1. MnCoSi0.5Ge0.5 in Pnma, no. 62, random mixed crystal: DFT-r2SCAN energy of formation -0.3 eV/atom
2. alpha-GeTe in R3m: r2SCAN+rVV10 energy of formation 0.0 eV/atom; vs expt.: formation enthalpy = -49.5 kJ/mol (powder, 298 K)